Calculated properties

Task: estimate the PBE+D3(BJ) result for Sb incorporated on the Zr sublattice (Sb_Zr) in monoclinic HfZr₂S₆ (space group C2/m) (16.7% Sb) (remark: doubtful: the moment doesn't fit the electron count, so bands are partly filled on this k-mesh).
Answer: computed largest spacing between adjacent energy levels near the Fermi level 0.586 eV and computed occupied-unoccupied gap 0.000 eV

Task: estimate the r²SCAN+rVV10 result for Sn incorporated on the In sublattice (Sn_In) (site 2 of 2) in rhombohedral In₂ScGaO₆ (space group R3) (1 in 8) (remark: doubtful: it includes the strain energy of another functional's geometry).
Answer: substitution energy E_sub 1.60 eV

Q: What does hybrid DFT (HSE06) give for a neutral O vacancy (V_O) in rhombohedral CsIO₃ (space group R3m) (35-atom cell)?
A: The computed largest spacing between adjacent energy levels near the Fermi level is 3.076 eV and the computed occupied-unoccupied gap is 3.076 eV.
In the lab, undoped CsIO3 (R3m) shows a band gap of 4.2 eV (powder).

Q: What does DFT-PBE give for a (111)-oriented β-PbF₂ surface (6.9 Å film) (remark: doubtful)?
A: The shortest interatomic distance is 2.390 Å.

Task: estimate the DFT-PBE result for a (010)-oriented orthorhombic CrVP₂ surface (space group Imm2) (4.7 Å film) (remark: doubtful).
Answer: electronic density of states near the Fermi level (within about 0.2 eV) 1.357 states/eV per atom

Q: What does DFT-PBE give for the (110) surface of TiNiSi (space group F-43m) (7.9 Å film)?
A: The CBM depth below vacuum is 3.97 eV.

Q: What does DFT-PBEsol give for a (11-20)-oriented wurtzite AlP surface (space group P6₃mc) (9.7 Å film)?
A: The mean distance to the closest neighbouring atom is 2.336 Å, the film thickness (nucleus to nucleus) is 8.054 Å and the shortest interatomic distance is 2.298 Å.

Task: estimate the DFT-PBE result for a (110)-oriented CuAu-type NiPt surface (15.4 Å film).
Answer: vacuum work function 5.27 eV

Q: What does DFT (r2SCAN) give for Co substituting for Ni in NiRu3Al4 (space group Im-3m) (1 in 4)?
A: The substitution energy E_sub is 0.61 eV.

Task: estimate the GFN1-xTB (tight binding) result for rhombohedral ordered Ge₀.₇₅Si₀.₂₅ (space group R-3m).
Answer: computed occupied-unoccupied gap 0.094 eV

Q: What does DFT-PBEsol give for the (11-20) surface of layered LiMoO2 (space group R-3m) (4.1 Å film)?
A: The mean distance to the closest neighbouring atom is 2.002 Å, the film thickness (nucleus to nucleus) is 2.828 Å and the shortest interatomic distance is 1.977 Å.

Q: What does DFT (LDA) give for a (11-20)-oriented rhombohedral HfTaC₂ surface (space group R-3m) (7.9 Å film)?
A: The surface formation energy is 3.91 J m-2.

Q: What does DFT-PBE give for a (11-20)-oriented rhombohedral CsLaNF surface (space group R3m) (7.7 Å film)?
A: The computed Eg^dir is 0.721 eV.

Task: estimate the optB88-vdW result for a (10-10) film of GaAl5N6 (about 9 Å thick ({11-20} on the underlying hexagonal axes), with In for the outermost Al).
Answer: IP 5.40 eV

Task: estimate the PBE+rVV10L result for a two-dimensional crystal of monoclinic ordered In₀.₅Ga₀.₅S₀.₂₅Se₀.₇₅ (space group Cm) (2 layers) (remark: doubtful).
Answer: CBM depth below vacuum 4.80 eV

Task: estimate the PBE+D3 result for a (010)-oriented monoclinic BaPSe₃ surface (space group P2₁/c) (4.1 Å film).
Answer: vacuum work function 4.32 eV

Task: estimate the DFT (LDA) result for the neutral P self-interstitial (Pᵢ) in orthorhombic Hf₃Si₃P₈ (space group Imm2) (28-atom cell).
Answer: electronic density of states near the Fermi level (within about 0.4 eV) 0.374 states/eV per atom

Q: What does DFT-PBE give for the (010) surface of NiAgCu4 (space group Cm) (5.5 Å film) (remark: doubtful)?
A: The electronic density of states near the Fermi level (within about 0.2 eV) is 0.461 states/eV per atom.

Q: What does DFT (r2SCAN) give for the (11-20) surface of delta-WN (space group P-6m2) (10.0 Å film)?
A: The vacuum work function is 4.46 eV.
In the lab, WN (phase not stated) shows a work function of 5 eV.

Task: estimate the r²SCAN+rVV10 result for rhombohedral ordered In₀.₂₅Ga₀.₅Al₀.₂₅As (space group R3m).
Answer: computed largest spacing between adjacent energy levels near the Fermi level 0.429 eV and computed occupied-unoccupied gap 0.429 eV

Q: What does DFT (LDA) give for a (010)-oriented monoclinic ordered Rb₀.₅K₀.₅Re₂As₂ surface (space group C2/m) (5.9 Å film)?
A: The vacuum work function is 4.09 eV.

Task: estimate the WC result for the (100) surface of WMoGe2Si2 (space group C2/m) (16.0 Å film).
Answer: electronic density of states near the Fermi level (within about 0.2 eV) 0.430 states/eV per atom

Task: estimate the DFT (LDA) result for triclinic ordered Zn₂.₅Cd₀.₅WN₄ (space group P1) (remark: doubtful: it includes the strain energy of another functional's geometry).
Answer: mixing energy relative to Zn₃WN₄ and Cd₃WN₄ in the Pmn21 structure 11.34 meV atom⁻¹

Q: What does DFT-PBEsol give for SnSi3C4 (space group Cm)?
A: The formation energy per atom is 0.69 eV atom⁻¹.

Task: estimate the HSE06@PBE result for the (100) surface of Zn5Se3Te2 (space group Imm2) (6.2 Å film).
Answer: IP 6.06 eV

Q: What does DFT (LDA) give for a neutral Al antisite on the As site (Al_As) (site 2 of 2) in tetragonal ordered AlSb₀.₂₅As₀.₇₅ (space group P-42m) (under +1.5% of biaxial strain in the (001) plane, 64-atom cell, from the pure elements) (remark: doubtful: it includes the strain energy of another functional's geometry)?
A: The formation energy E_f is 3.14 eV.

Q: What does DFT-PBEsol give for orthorhombic Hf₃ZrNbC₃N₂ (space group Imm2)?
A: The average volume per atom is 11.7 A^3/atom.

Task: estimate the optB88-vdW result for Sb incorporated on the Pt sublattice (Sb_Pt) (site 4 of 4) in trigonal ordered PtS₀.₇₅Se₁.₂₅ (space group P3m1) (1 in 12) (remark: doubtful: it includes the strain energy of another functional's geometry).
Answer: substitution energy E_sub 0.85 eV

Q: What does DFT-PBE give for Ba incorporated on the La sublattice (Ba_La) in CaCu5-type LaNi₅ (25% Ba)?
A: The a-axis lattice constant is 5.042 Å, the c is 3.977 Å, the mean dopant-site bond length (CN = 18) is 3.142 Å and the volume change per atom is 1.432 %.

Task: estimate the DFT (r2SCAN) result for a neutral S vacancy (V_S) in rhombohedral KBiS₂ (space group R-3m) (28-atom cell).
Answer: average outward relaxation of the first-neighbor shell around the defect -0.034 Å and greatest distance moved by any host atom 0.198 Å

Q: What does DFT-PBEsol give for orthorhombic ordered Hf₀.₅Zr₀.₂₅Ti₀.₂₅O₂ (space group C222)?
A: The static k value is 20.7.

Q: What does PBEsol+D3(BJ) give for orthorhombic ordered InTe₀.₅Se₀.₅ (space group Pmn2₁)?
A: The computed energy gap is 0.23 eV.